Computed values

Calculations on OsP4 [C2221] with HSE06 hybrid DFT yield a calculated bandgap energy of 1.39 eV. In experiments on OsP4 (r, CdP4 type, P21/c), the band gap is 0.4 eV (powder, 300 to 500 K, thermal gap, twice the resistivity activation energy, resistivity vs temperature).
Calculations on RbHg2GaTe4 [I222, orthorhombic] with DSH yield a calculated bandgap energy of 2.06 eV.
Calculations on HfWZr2Si4 [Pmm2] (on the lattice of HfWTi2Si4) with HSE06 hybrid DFT yield a calculated bandgap energy of 0.00 eV.
With HISS, we obtain for Cr3Au5 [Cmmm] (at 6 GPa) (remark: not the ground state) a calculated bandgap energy of 0.00 eV.
With DD-r2SCANH, we obtain for CdAl2O4 [P-42m] (on the lattice of CdGa2O4) a calculated bandgap energy of 5.13 eV.
Calculations on Fe2Ir4Pt3 [C2/m, monoclinic] (on the lattice of Fe2Ir4Ni3) with HSE06 hybrid DFT yield a calculated bandgap energy of 0.00 eV.
Calculations on MnFeF6 [R-3] (on the lattice of MnNiF6) with BLYP yield a calculated bandgap energy of 0.00 eV.
With HSE06 hybrid DFT, we obtain for Ta8Ru3Zn [P4/mmm, tetragonal] (at 4 GPa) a calculated bandgap energy of 0.00 eV.
Calculations on Ge2PbCl7F [Cm, monoclinic] (on the lattice of Ge2SnCl7F) with HSE06 hybrid DFT yield a calculated bandgap energy of 2.95 eV.
Calculations on MnFe4Pt3 [Pm] (-2% biaxial strain in the (001) plane) with r2SCAN meta-GGA yield a calculated bandgap energy of 0.00 eV.
With r2SCAN meta-GGA, we obtain for Hf3ZrO8 [Pm, monoclinic] a calculated bandgap energy of 3.78 eV.
With r2SCAN+D3(BJ), we obtain for V2Sn3Se10 [P-3m1] (at 4 GPa) a calculated bandgap energy of 0.00 eV.
Calculations on CoCuAl [I4mm, tetragonal] (at 8 GPa) with DFT (PBEsol) yield a calculated bandgap energy of 0.00 eV.
With DFT (PBEsol), we obtain for PdPtAgZn [I4/mmm] a calculated bandgap energy of 0.00 eV.
With HSE06 hybrid DFT, we obtain for GaAl4As5 [I-4m2, tetragonal] (-1% uniaxial strain along [110]) a calculated bandgap energy of 2.00 eV.
With BLYP, we obtain for Rh5Al3 [Cmmm] a calculated bandgap energy of 0.00 eV.
Calculations on MnP-type IrSi [Pnma, orthorhombic] (+1.5% biaxial strain in the (001) plane) with HSE06 hybrid DFT yield a calculated bandgap energy of 0.00 eV.
With DFT (PBEsol), we obtain for CaMgPH [R-3m, rhombohedral] (+2% biaxial strain in the (0001) plane, other dimensions held) a calculated bandgap energy of 1.11 eV.
With optB88-vdW, we obtain for Pb4SnS3Te2 [R3m, rhombohedral] a calculated bandgap energy of 0.46 eV.
Calculations on Lu3CuGeS7 [P63, hexagonal] (at 2.5 GPa) with r2SCAN meta-GGA yield a calculated bandgap energy of 1.98 eV.
Calculations on La4SbP2Te [P2/m, monoclinic] (on the lattice of La4SbP2Se) with HSE06 hybrid DFT yield a calculated bandgap energy of 0.00 eV.
With optB88-vdW, we obtain for h-BN a calculated bandgap energy of 3.30 eV. As measured, it has a band gap of 5.9 eV (hexagonal, direct).
Calculations on GaAlPAs [Pmm2, orthorhombic] (at 3 GPa) with DFT (PBEsol) yield a calculated bandgap energy of 1.04 eV.
Calculations on SeO2 [P212121, orthorhombic] (at 2 GPa) with DFT-LDA yield a calculated bandgap energy of 3.26 eV.
With PBE0, we obtain for Li3N [P6/mmm] (+2.4% biaxial strain in the (0001) plane, other dimensions held) a calculated bandgap energy of 2.57 eV. In the lab, unstrained Li3N (hexagonal alpha-Li3N, P6/mmm) shows a band gap of 2.18 eV (single crystal, optical measurement).
With HSE06+D3, we obtain for Sc2H2FBr3 [P3m1] a calculated bandgap energy of 4.02 eV.
With HSE06 hybrid DFT, we obtain for In2Ga2Sn3 [P-1] a calculated bandgap energy of 0.00 eV.
Calculations on Mo3Se4Te2 [P3m1, trigonal] (at 1 GPa) with r2SCAN+D3(BJ) yield a calculated bandgap energy of 0.64 eV.
With MS1, we obtain for PtNi6Au [P4/mmm, tetragonal] (-2.25% biaxial strain in the (001) plane) a calculated bandgap energy of 0.00 eV.
With DFT (PBEsol), we obtain for CdZnO2 [I41/amd] a calculated bandgap energy of 0.00 eV.
Calculations on Sc3O [P6322, hexagonal] with HSE06 hybrid DFT yield a calculated bandgap energy of 0.00 eV.
With evGW@r2SCAN, we obtain for GaPO4 [P6222] a calculated bandgap energy of 8.95 eV. In experiments on GaPO4 (P3121), the band gap is 7.1 eV.